Calculated properties

When Al substituting for Ge in a sheet of GeO (25% Al) is calculated with HSE06, the calculated widest gap near the Fermi level is 1.537 eV, the calculated gap between filled and empty levels is 1.408 eV, the net spin moment of the cell is 1 μB and the largest spin moment on one atom is 0.098 μB.
We ran r2SCAN on bismuth substituting for mercury (Bi_Hg) in ordered Cd0.5Hg0.5S0.5Te0.5 in I212121 (1 in every 8 substituted) and found that its calculated widest gap near the Fermi level is 0.456 eV and its calculated gap between filled and empty levels is 0.000 eV.
We ran HSE06 on silicon substituting for indium (Si_In) (next to 4 P) in In3Ga3P2As4 in P3m1 (1 in every 9 substituted) and found that its calculated widest gap near the Fermi level is 0.587 eV and its calculated gap between filled and empty levels is 0.000 eV.
When the cadmium mercury zinc sulfide Cd4HgZnS6 in P3m1 is calculated with DD-r2SCANH, the calculated widest gap near the Fermi level is 2.085 eV and the calculated gap between filled and empty levels is 2.085 eV.
We ran BLYP+U+SOC on hexagonal LiO and found that its calculated widest gap near the Fermi level is 2.379 eV and its calculated gap between filled and empty levels is 2.379 eV. Experimentally, LiO (P63/mmc) has an optical gap of 3.0 eV (powder, 295 K, UV/Vis diffuse reflectance).
When chalcopyrite ZnSnP2 is calculated with GW (G₀W₀@r2SCAN), the calculated widest gap near the Fermi level is 1.630 eV and the calculated gap between filled and empty levels is 1.630 eV. As measured, ZnSnP2 (I-42d) has a band gap of 1.45 eV (298 K).
When neutral antisite chlorine on the bromine sublattice (Cl_Br) (site 1 of 2) in SbBrCl3 in P1 (30-atom supercell) is calculated with LDA, the calculated widest gap near the Fermi level is 1.872 eV and the calculated gap between filled and empty levels is 1.259 eV.
We ran HSE06 on Si substituting for O (3-fold site) in SrSnO3 in Imma (1 in 18) and found that its calculated widest gap near the Fermi level is 1.329 eV and its calculated gap between filled and empty levels is 0.903 eV. Measurements on undoped SrSnO3 (Pnma) find an optical gap of 4.1 eV (roughly, an indirect gap, at an unstated temperature).
When gallium substituting for germanium (Ga_Ge) in CaTiGeO5 in C2/c (1 in every 4 substituted) is calculated with HSE06, the calculated widest gap near the Fermi level is 3.419 eV, the calculated gap between filled and empty levels is 0.081 eV, the net spin moment of the cell is 1 μB and the largest spin moment on one atom is 0.337 μB.
We ran v2-sregTM on arsenic substituting for silicon (As_Si) in Al2SiSe in I-42d (1 in every 8 substituted) and found that its calculated widest gap near the Fermi level is 1.306 eV and its calculated gap between filled and empty levels is 0.000 eV.
When a neutral bromine vacancy (V_Br) (next to 1 Ca and 2 Pb) in a sheet of calcium lead bromide CaPb2Br6 (27-atom supercell) is calculated with HISS, the calculated widest gap near the Fermi level is 2.381 eV, the calculated gap between filled and empty levels is 1.142 eV, the net spin moment of the cell is 1 μB and the largest spin moment on one atom is 0.182 μB.
When Mg substituting for V in NbVO5 in Pnma (1 in 4) is calculated with CAM-B3LYP (remark: doubtful: the moment doesn't fit the electron count, so bands are partly filled on this k-mesh), the calculated widest gap near the Fermi level is 2.014 eV, the calculated gap between filled and empty levels is 0.000 eV, the net spin moment of the cell is 2 μB and the largest spin moment on one atom is 0.923 μB.
We ran HISS on a neutral Se vacancy (site 1 of 4) in a sheet of In7GaSe8 (32-atom cell) and found that its calculated widest gap near the Fermi level is 1.337 eV and its calculated gap between filled and empty levels is 1.337 eV.
When Ga4Al2N5P in R3 is calculated with LAK, the calculated widest gap near the Fermi level is 2.800 eV and the calculated gap between filled and empty levels is 2.800 eV.
We ran HSE06 on germanium substituting for silicon (Ge_Si) (site 4 of 4) in ordered Sr1.25Ca0.75Si in Pm (1 in every 8 substituted) and found that its calculated widest gap near the Fermi level is 0.837 eV and its calculated gap between filled and empty levels is 0.837 eV.
When silicon substituting for arsenic (Si_As) (site 3 of 3) in Al7P2As5 in Imm2 (1 in every 10 substituted) is calculated with r2SCAN, the calculated widest gap near the Fermi level is 1.166 eV and the calculated gap between filled and empty levels is 0.000 eV.